DFT results

HSE gives Zn2Cu2Pd (space group R-3m) a ΔH_f of -0.31 eV/atom.
HSE predicts that LaIr2Al2 (space group I4/mmm) has a min. optical phonon freq. at Γ (imag. as negative) of 99.88 cm⁻¹.
GGA-PBEsol predicts that ScTaO4 (space group Cmmm) has an orientationally averaged effective hole mass (harmonic average) of 2.111 m₀, a Hill-averaged shear modulus G_H of 95.25 GPa, a Young's modulus (Voigt–Reuss–Hill average) of 247.1 GPa, a Poisson's ratio (Voigt–Reuss–Hill average) of 0.297 and a longitudinal acoustic velocity (polycrystalline average) of 6.978 km s⁻¹.
MACE-MPA-0 (machine-learned potential) predicts that LiHTe (space group Pmc21) (+2.25% biaxial strain in the (100) plane, other dimensions held) has a strain energy of 1.790 meV atom⁻¹ and an average in-plane stress (σ_xx + σ_yy)/2 (tensile > 0) of 0.496 GPa.
Experimentally, Sb2O5 (phase not stated) has a band gap of 3.0 eV (anodic passive film on the metal). HSE gives Sb2O5 (space group C2/c) a theoretical VBM–CBM gap of 2.22 eV.
In the lab, unstrained Ni (Fm-3m) shows a volume of 10.94 Å³/atom (diffraction). DFT-LDA predicts that hcp Ni (-2% biaxial strain in the (10-10) plane) has an average volume per atom of 9.9 Å³ per atom.
DFT-LDA predicts that OsCl4 (space group Cmmm) has a magnetization M of 0.00 μB per atom.
HSE gives Au3Pt4 (space group R3) (on the lattice of Pt4Cu3) a theoretical VBM–CBM gap of 0.00 eV.
PET-OMAD-S (machine-learned potential) predicts that YCuS2 (space group C2/m) (remark: without LO-TO splitting) has a highest phonon wavenumber at q = 0 (without LO–TO splitting) of 339 cm⁻¹.
vdW-DF-cx predicts that TiMg2SiN4 (space group Pmc21) has an electron effective mass of 3.44 m₀.
HSE gives Zn4FeMn (space group Immm) (+2.25% shear strain between [100] and [001]) a density of states within about 0.2 eV of the Fermi energy of 0.224 states/eV per atom, a spin polarisation in the vicinity of the Fermi level of -28.48 % and a maximum spin magnetic moment on a single atom of 4.022 Bohr magnetons.
rVV10 gives C12H28NiP2Se4 (space group P21/c) (at 6 GPa) (remark: doubtful) an electron effective mass of 1.90 m₀.
SevenNet-0 (machine-learned potential) gives InAg2F5 (space group Cmcm) a ΔH_f of -1.73 eV/atom.
WC predicts that PdTe5 (space group C2/m) (+2% biaxial strain in the (001) plane, other dimensions held) has a density of states within about 0.2 eV of the Fermi energy of 0.167 states/eV per atom.
HSE predicts that SnMnNa2O4 (space group P2/m) (spins alternating (100) planes) has a magnetization M of 0.00 μB per atom.
DFT-LDA predicts that Cu2Ta (space group Fmmm) has a density of states within about 0.4 eV of the Fermi energy of 0.746 states/eV per atom.